Calculations on Li3BiS3 (P-31m, No. 162) with DFT-r2SCAN yield a ΔE_f of -1.1 eV atom⁻¹.

With DFT-r2SCAN, we obtain for Ho2C2Te (C2/m) (temperature: 300, grain: 20) (remark: without scattering by electrons; metallic, and in good metals electrons carry most of the heat; the lattice part leaves out scattering by electrons, so may be too high) a LTC in the direction of easiest heat flow at 300 K from the phonon Boltzmann equation at the r2SCAN level of 7.54 W/(m·K), a Tr(κ_L)/3 of the isotopically pure material at 300 K (BTE, r2SCAN functional) of 6.85 W/(m·K), a κ_L along a at 300 K (BTE, r2SCAN) of 6.00 W/(m·K), a κ_ph(300 K) parallel to b from the Peierls–Boltzmann equation at the r²SCAN level of 7.54 W/(m·K) and a κ_ph ∥ c (300 K, BTE, r2SCAN) of 6.50 W/(m·K).

Calculations on Sr3Ga2N4 (Pnna, No. 52) with DFT-HSE06 yield a calculated energy band gap of 2.8 eV.

With r2SCANh, we obtain for thortveitite-type Mg2As2O7 a ΔE_f of -2.1 eV atom⁻¹.

With DFT-r2SCAN, we obtain for AcRh2Sn2 (P4/nmm, No. 129) a ΔE_f of -0.8 eV atom⁻¹.

With r2SCAN, from the optical spectrum, we obtain for Ta3WSe2S6 (Imm2, No. 44) a plasma frequency of the conduction electrons of 2.48 eV.

Calculations on Ga3VO7 (R3m, No. 160) (temperature: 300) with DFT-HSE06 yield a lattice thermal conductivity along the most conductive direction at 300 K from the Boltzmann transport equation with HSE06 of 5.11 W/(m·K), a mean phonon thermal conductivity κ_ph at 300 K for isotopically pure material (Boltzmann transport, HSE06) of 4.96 W/(m·K), a 4-phonon scattering normalised by total scattering for heat-transporting modes at 300 K (phonon Boltzmann equation, HSE06 hybrid DFT) of 29.0 %, a phonon MFP at 50% of cumulative κ_L at 300 K from the HSE06 Boltzmann transport equation of 27.4 nm, a κ_L along a at 300 K (HSE06, BTE) of 5.11 W/(m·K) and a b-axis lattice thermal conductivity at 300 K (HSE06, phonon BTE) of 5.11 W/(m·K).

With r2SCAN+rVV10, we obtain for Cs2TiSe4 (C2/m, No. 12) a calculated minimum direct band gap of 1.86 eV.

With DFT-r2SCAN, we obtain for Sc3In5 (Cmmm, No. 65) a V/N of 22 Å³ per atom.

Calculations on AlB2-type TaB2 (P6/mmm) with DFT-r2SCAN yield a ΔE_f of -0.7 eV atom⁻¹. In the lab, it shows a formation enthalpy of -209.2 kJ/mol (hexagonal, 298 K).

Calculations on chalcopyrite CuInTe2 with r2SCAN, at 300 K with vibrations yield a V(300 K) from r2SCAN with phonon contributions of 30.61 Å³ per atom. When CuInTe2 (I-42d) is measured, the volume is 29.33 Å³/atom (diffraction).

Calculations on Bi12OsO20 (I23) with DFT-r2SCAN yield a net magnetization of 0.0 μ_B/atom.

Calculations on CoIr3 (I4/mmm) with DFT-PBEsol yield an incompressibility of 334 GPa.

With DFT-r2SCAN, we obtain for Li3VS4 (P-43m, No. 215) a theoretical density of 1.59 g cm⁻³, an energy above the convex hull of competing phases of -6 meV per atom and an energy of cohesion of 3.91 eV atom⁻¹.

With DFT-r2SCAN, we obtain for Sc4ZrN4 (Cm, No. 8) a V/N of 13 Å³ per atom.

With DFT (LDA), we obtain for LaSbTe (P4/nmm, No. 129) an incompressibility of 65 GPa.